Ga3AlO6 (Cmc21, orthorhombic) by HSE => formation energy -2.19 eV/atom
HfTa4MoSi4 (P4/m, tetragonal) by DFT-LDA (remark: doubtful: it includes the strain energy of another functional's geometry) => formation energy -0.59 eV/atom
BaSiP2O8 (C2/m, monoclinic) by RPA@r2SCAN => formation energy -2.83 eV/atom
Cr4Cd2CAs (P-3m1) by TM (remark: not the ground state; doubtful: it includes the strain energy of another functional's geometry) => formation energy 0.26 eV/atom
InTeS (P21/c) by DFT-LDA (remark: doubtful: it includes the strain energy of another functional's geometry) => formation energy -0.46 eV/atom
LiLu2NbO6 (P21/c) by WC (remark: doubtful: it includes the strain energy of another functional's geometry) => formation energy -3.27 eV/atom
Sr5Cd (P4/mmm, tetragonal) by HSE => formation energy -0.09 eV/atom
Mn3Ni2IrSi6 (C2/m) by SevenNet-0 (machine-learned potential) => formation energy -0.40 eV/atom
BaCaIrZn6 (P3m1, trigonal) by HSE => formation energy -0.19 eV/atom
Ge2S2SeTe (Pm, monoclinic) by r2SCAN+D3(BJ) => formation energy -0.15 eV/atom
Ti8NiZn3 (P4/mmm, tetragonal) by GGA-PBEsol => formation energy -0.21 eV/atom
Li2MoS4 (I-42m, tetragonal) by rev-vdW-DF2 => formation energy -0.91 eV/atom
In6S2OSe6 (Imm2, orthorhombic) by r²SCAN => formation energy -0.75 eV/atom
CaZr4N5 (I4/m) by r²SCAN => formation energy -1.86 eV/atom
BeAg2SiS4 (P1, triclinic) by r²SCAN => formation energy -0.63 eV/atom
BiNO2F6 (Cmmm) by DFT-LDA (remark: doubtful: it relaxed to a cell whose proportions differ from the given one's by over 8%) => formation energy -1.50 eV/atom
Ba2SrFeO6 (Fm-3m, cubic) by GGA-PBEsol => formation energy -2.18 eV/atom
InGa6P5As2 (R3m) by vdW-DF-C09 (remark: doubtful: it includes the strain energy of another functional's geometry) => formation energy -0.30 eV/atom
FePb2C6As6 (P-31m, trigonal) by rVV10 => formation energy 1.15 eV/atom
Ti2Ir2Co2ZnAl (P-4m2, tetragonal) by r2SCAN+rVV10 => formation energy -0.73 eV/atom
W3RuS4 (P-1) by r2SCAN+rVV10 (remark: doubtful: it includes the strain energy of another functional's geometry) => formation energy -0.44 eV/atom
MnGa2Al6 (P-62m), P-62m order with 67% unlike pairs by GGA-PBEsol (remark: not the ground state; doubtful) => formation energy 0.00 eV/atom
Ba3CrN3 (Cmcm, orthorhombic) by MS-B86bl (remark: doubtful: it includes the strain energy of another functional's geometry) => formation energy -0.55 eV/atom
ScMnCu2 (P4/mmm) by GGA-PBEsol => formation energy 0.03 eV/atom
Li7Ga (P-1, triclinic) by GGA-PBEsol => formation energy -0.11 eV/atom
Ge2Bi2Te5 (Cm, monoclinic) by HSE => formation energy -0.11 eV/atom [measured: Ge2Bi2Te5 (P-3m1): formation enthalpy = -210 kJ/mol, or -0.2418 eV/atom (powder, 298 K, EMF of concentration cells)]
beta-Mg2P2O7 (C2/m) by r²SCAN => formation energy -2.83 eV/atom
CaHF (P4/nmm, tetragonal) by PBEsol+D3 => formation energy -2.30 eV/atom
Hf3Ta5N8 (Amm2, orthorhombic) by r2SCAN+SOC => formation energy -1.44 eV/atom
MnCo2PdNi4 (P-4m2) by GGA-PBEsol => formation energy 0.03 eV/atom
MnAg2Ga (P4/mmm, tetragonal) by r²SCAN (remark: doubtful: it includes the strain energy of another functional's geometry) => formation energy 0.00 eV/atom
Pb2SnHg2Se5 (R3m) by r²SCAN => formation energy -0.40 eV/atom